First-principles data

Crystal & Space group & Case & Functional & Remark & Result & lab value \\
\hline
La$_{4}$RuSn & C2/c & point defect Sr$_\text{La}$ (next to 8 La, 2 Ru and 2 Sn), 1 in 16 & r2SCAN meta-GGA & doubtful: the cells may differ in a second way, such as a distortion that only some of them made, so their differences needn't come from the stated change & near-Fermi-level density of states (DOS, window half-width ≈ 0.4 eV) 0.865 states/eV per atom & - \\
ZnPS$_{3}$ & P$\bar{1}$ & two-dimensional crystal, 2 layers & HSE06+D3 & - & calculated electronic band gap 4.2 eV & ZnPS3 (C2/m): optical gap 3.3 eV (taking the gap as direct, at room temperature, from a Tauc plot of absorption, on a single crystal) \\
Cd7SSe2Te4 & Cm & neutral Te vacancy (site 1 of 4), 28-atom cell & r2SCAN+D3(BJ)-ATM & - & calculated maximum bandgap in the neighbourhood of the Fermi energy 1.192 eV; calculated energy gap between occupied and unoccupied states 1.192 eV & - \\
CsAlTe2 & C2/c & (100) surface, 11.1 Å film & DFT (PBEsol) & - & γ$_{surf}$ 0.2 J m⁻² & - \\
HfZrTa$_{2}$Te$_{8}$ & P$\bar{3}$m1 & neutral point defect V$_\text{Ta}$, 36-atom cell & r2SCAN+rVV10 & - & near-Fermi-level density of states (DOS, window half-width ≈ 0.4 eV) 0.435 states/eV per atom & - \\
In$_{3}$Ga$_{3}$As$_{2}$Sb$_{4}$ & P3m1 & neutral point defect V$_\text{In}$ (site 1 of 3), 36-atom cell & r2SCAN meta-GGA & - & mean outward relaxation of the nearest neighbours around the defect -0.511 angstrom; largest atomic shift in the host crystal 0.587 angstrom & - \\
RhPt$_{3}$ & Fmmm & - & r2SCAN meta-GGA & - & Debye temperature derived from elastic moduli 282.6 K & - \\
NbSn & Cmcm & - & PET-OMat-S (machine-learned potential) & - & ΔH$_{f}$ -0.1 eV atom⁻¹ & - \\
La3RhAu & Cmcm & - & HSE06 hybrid DFT & - & calculated electronic band gap 0.0 eV & - \\
Zr$_{4}$GeC$_{2}$As & - & thin (11$\bar{2}$0)-oriented layer, about 8 Å thick & DFT (PBEsol) & - & a 5.829 angstrom; lattice constant b 13.12 angstrom; mean nearest-neighbour distance 2.335 angstrom; out-of-plane distance between the outermost atoms 7.344 angstrom & - \\
(001) scheelite scandium vanadate surface & - & 13.2 Å film & PBEsol+U & - & E$_{vac}$ − E$_{CBM}$ 5.1 eV & - \\
V$_{4}$Ni$_{5}$ & I4/mmm & - & DFT-LDA & - & near-Fermi-level density of states (DOS, window half-width ≈ 0.4 eV) 1.187 states/eV per atom & - \\
(11$\bar{2}$0) Na$_{2}$SrO$_{2}$ surface & P$\bar{3}$m1 & 5.6 Å film & TM & - & E$_{vac}$ − E$_{VBM}$ 3.5 eV & - \\
L12 NbIr$_{3}$ & - & point defect Sc$_\text{Nb}$, 1 in 8 & r2SCAN meta-GGA & - & a 3.906 angstrom; mean dopant-site bond length (CN = 12) 2.789 angstrom; ΔV/V (per-atom volumes) 0.149 % & - \\
Cu$_{2}$GeS$_{3}$ (copper germanium sulfide) & Imm2 & point defect Mg$_\text{Cu}$, 1 in 10 & DFT (PBEsol) & - & near-Fermi-level density of states (DOS, window half-width ≈ 0.4 eV) 0.139 states/eV per atom & - \\
Ca5Se4Te & I4/m & - & PET-MAD-S 1.6 (machine-learned potential) & - & bulk modulus B 48 GPa & - \\
(100) VPd$_{5}$Au$_{2}$ surface & I4/mmm & 3.9 Å film & HSE06 hybrid DFT & - & near-Fermi-level density of states (DOS, window half-width ≈ 0.2 eV) 0.439 states/eV per atom & - \\
Fr$_{2}$CdSe$_{2}$ & Ibam & neutral point defect V$_\text{Cd}$, 30-atom cell, from the pure elements & DFT (PBEsol) & - & E$_{form}$ 3.3 eV & - \\
BaSr$_{3}$Zn$_{8}$Al$_{2}$Sn$_{6}$ & Fmm2 & - & r2SCAN meta-GGA & - & V/N 24 Å³/atom & - \\
(110) HfZr$_{3}$NbN$_{5}$ surface & I4mm & 9.0 Å film & DFT-LDA & - & work function φ 2.5 eV & - \\
Zr5Ti3N8 & Cmm2 & Ta substituting for Zr (site 1 of 4), 1 in 10 & DFT (PBEsol) & - & near-Fermi-level density of states (DOS, window half-width ≈ 0.4 eV) 0.374 states/eV per atom & - \\
(10$\bar{1}$0) ZrAuIn surface & P$\bar{6}$2m & 18.7 Å film & HSE06 hybrid DFT & - & near-Fermi-level density of states (DOS, window half-width ≈ 0.2 eV) 0.462 states/eV per atom & - \\
(110) Ca$_{2}$Ag surface & Pnma & 3.5 Å film & HSE06 hybrid DFT & - & work function φ 2.7 eV & - \\
Sr6AsPSb2 & Pmm2 & - & PET-MAD-S 1.6+D3(BJ) (machine-learned potential) & - & V/N 34 Å³/atom & - \\
Se$_{2}$Cl & C2/m & point defect Te$_\text{Se}$ (3-fold site), 1 in 24 & DFT-LDA & doubtful: it includes the strain energy of another functional's geometry & ΔE$_{sub}$ -0.1 eV & - \\
(10$\bar{1}$1) CaZn$_{2}$Bi$_{2}$ surface & P$\bar{3}$m1 & 10.4 Å film & DFT-LDA & doubtful: the gap is so narrow that the bands may be crossed or inverted & calculated minimum direct band gap 0.319 eV & - \\
TaFePt14 & P4/mmm & neutral O interstitial, 32-atom cell, from the pure elements & DFT (PBEsol) & - & E$_{form}$ 2.3 eV & - \\
Ti6Ir7Al16 & Fm-3m & Cd substituting for Al (13-fold site), 1 in 16 & HSE06 hybrid DFT & - & ΔE$_{sub}$ 2.0 eV & - \\
Y$_{3}$FeAl$_{3}$Sn$_{2}$ & P$\bar{6}$2m & neutral point defect Fe$_\text{Sn}$, 27-atom cell & HSE06 hybrid DFT & - & near-Fermi-level density of states (DOS, window half-width ≈ 0.4 eV) 0.356 states/eV per atom; spin polarization around the Fermi energy 1.68 %; net spin magnetic moment per cell 7.458 μB; maximum local spin moment 2.869 μB & - \\
NbS3-I & P-1 & Mo substituting for Nb (site 1 of 2), 1 in 8 & GFN1-xTB (tight binding) & doubtful & calculated energy gap between occupied and unoccupied states 0.000 eV & - \\
Cu$_{3}$Sn & I4/mmm & point defect Li$_\text{Cu}$ (site 2 of 2), 1 in 24 & MACE-MPA-0 (machine-learned potential) & - & ΔE$_{sub}$ -0.6 eV & - \\
La$_{2}$Ru$_{2}$Zn & Immm & - & BEEF-vdW & - & near-Fermi-level density of states (DOS, window half-width ≈ 0.4 eV) 0.766 states/eV per atom & - \\